compound & space group & system & measured & method & remark & result \\
\hline
TaSbO₅ & P4/n & - & - & GGA-PBEsol & - & Debye temperature from elastic constants 351.6 K \\
FeAl3 & P42/mnm & - & - & GGA-PBEsol & - & wavenumber of the lowest-lying optical phonon at the Brillouin zone centre (negative if imaginary) 111.9 cm^-1 \\
Pd3Al & I4/mmm & - & - & GGA-PBEsol & - & bulk modulus K 190 GPa \\
Mn₂Y₄Zn₅Mg & I4mm & - & - & AM05 & - & magnetization M 0.55 Bohr magnetons per atom \\
eta-Sn₄Au & Ccce & - & Sn4Au (Aea2): volume 24.84 Å³/atom (diffraction) & PBEsol+D3(BJ) & - & volume per atom 23.8 Å³ per atom \\
AlAuS₂ & R3̄m & - & - & mBJ & doubtful & directional harmonic mean hole mass ⟨1/mh*⟩⁻¹ 1.657 mₑ \\
L12 InNi₃ & - & uniaxial [110] strain of +2%, laterally clamped & - & PBEsol+DMFT & - & maximum long-time d-shell magnetic moment in the paramagnetic phase 0.217 μ_B; largest unscreened (instantaneous) d-shell local moment 1.006 μ_B; quasiparticle mass enhancement 1/Z 1.949 \\
Mn2FeCoAl8 & I4/mmm & - & - & HISS & - & magnetization M 0.33 Bohr magnetons per atom \\
In₄N₃Sb & P3m1 & in the In₄N₃As lattice & - & PET-OMat-S (machine-learned potential) & - & wavenumber of the lowest-lying optical phonon at the Brillouin zone centre (negative if imaginary) 27.46 cm^-1 \\
Cu₂GeSSe₂ & Cmc2₁ & - & - & r²SCAN & - & wavenumber of the lowest-lying optical phonon at the Brillouin zone centre (negative if imaginary) 53.62 cm^-1 \\
Mg3Cu3In & R-3m & on the lattice of Mg3Rh3In & - & GGA-PBEsol & - & bulk resistivity at room temperature 7.4 μΩ cm \\
NiAuAl2 & P3m1 & - & - & SevenNet-l3i5 (machine-learned potential) & - & bulk modulus K 129 GPa \\